Simulation summary

tetragonal ScPb2SbO6 (P4/mmm), uniaxial [110] strain of -2% by MACE-MPA-0 (machine-learned potential) -> elastic strain energy 3.953 meV/atom, σ (uniaxial, tension positive) -4.707 GPa
tetragonal calcium iron phosphide CaFe2P2 (I4/mmm) by r2SCAN -> volume 14.4 Å³ per atom [experiment: volume 14.84 Å³/atom (diffraction)]